Simulation summary

Ge<sub>2</sub>SSe (Pmn2<sub>1</sub>) was studied in vdW-DF, where its calculated bandgap equals 1.41 eV. Experiment gives Ge2SSe (alloy, Pnma) a band gap of 1.38 eV (polarised absorption and photoreflectance).

Within PBE, LuLaCrGa6 (F-43m) is found to have a calculated bandgap of 0.00 eV.